compound & symmetry & expt. & method & remark & result \\
\hline
CdCuO$_6$Se$_2$ & P2$_1$/c & volume = 14.13 Å³/atom (293 K, diffraction) & r2SCAN+D4 & - & volume 14 Å³ per atom \\
titanium silicon carbide MAX phase & - & Debye temperature = 620 K (calorimetric, T^3 term of the heat capacity) & r2SCAN0 & - & Debye temperature θ$_D$ 865 K \\
KAsSe2 & Cc & - & BLYP & - & length of lattice vector a 8.135 Å; lattice parameter b 11.768 Å; cell length c 13.275 Å; angle between the a and c axes 107.52 ° \\
Ag5SbS4 & Cmc21 & band gap = 1.62 eV (stephanite, powder, diffuse reflectance spectroscopy) & HSE06, corrected for spin-orbit coupling & - & computed min. direct gap 1.58 eV \\
NiSO4·H2O & C2/c & volume = 9.49 Å³/atom (113 K, diffraction) & r2SCAN0 & - & volume 9 Å³ per atom \\
rock-salt EuTe & Fm-3m & EuTe (Fm-3m): highest zone-centre phonon = 109.5 cm⁻¹ (film, 5 K, far-infrared transmission) & rev-vdW-DF2 & without LO-TO splitting & maximum zone-center phonon frequency (no LO-TO splitting) 119 cm⁻¹ \\
manganese(II,III) oxide (Mn$_3$O$_4$) & I4$_1$/amd & - & r²SCAN & - & effective isotropic shear modulus μ 48.1 GPa; isotropic modulus of elasticity E 130 GPa; effective isotropic Poisson ratio 0.349; C$_{11}$ 271 GPa; C$_{12}$ 91.0 GPa; C$_{13}$ 107 GPa \\
alpha-germanium telluride & - & a = 4.165, c = 10.67 Å (rhombohedral distorted rocksalt, 309 K, hexagonal setting, neutron powder diffraction) & r2SCAN0 & - & length of lattice vector a 4.153 Å; cell length c 11.285 Å \\
MnPSe3 & R-3 & ordered moment = 3.6 μB (for Mn, 1.5 K, neutron powder diffraction) & r2SCAN+rVV10 & - & spin magnetic moment μ$_S$ on the manganese atom 4.38 μ_B \\
vanadium(III) oxychloride (VOCl) & Pmmn & volume = 16.44 Å³/atom (diffraction) & revPBE & it relaxed far from the starting structure & volume 22 Å³ per atom \\
AgI$_3$O$_9$Pd & P$\bar{1}$ & volume = 15.61 Å³/atom (173 K, diffraction) & GGA-PBE & it relaxed far from the starting structure & volume 18 Å³ per atom \\
ordered scheelite-type bismuth iron molybdate & - & - & B3LYP & - & length of lattice vector a 17.118 Å; lattice parameter b 11.946 Å; cell length c 5.348 Å; angle between the a and c axes 107.49 ° \\
AlNTi$_2$ MAX phase & - & longitudinal speed of sound = 8553 m/s (211 MAX phase), transverse speed of sound = 5328 m/s, or 5.328 km/s (211 MAX phase), Debye temperature = 600 K (211 MAX phase, diffraction) & MS2 & - & longitudinal sound speed c$_l$ 8.85 km/s; v$_T$ 5.46 km/s; Debye temperature θ$_D$ 762 K \\
delafossite CuLaO$_2$ & R$\bar{3}$m & - & r2SCAN+D4 & the highest polar mode's & TO(Γ) frequency 623 cm⁻¹ \\
ferroelectric sodium nitrite & - & highest zone-centre phonon = 1327 cm⁻¹ (powder, Raman) & BEEF-vdW & without LO-TO splitting & maximum zone-center phonon frequency (no LO-TO splitting) 1306 cm⁻¹ \\
Bi$_2$MoO$_6$ & P2$_1$/c & - & r2SCAN+D4 & - & static k value 29 \\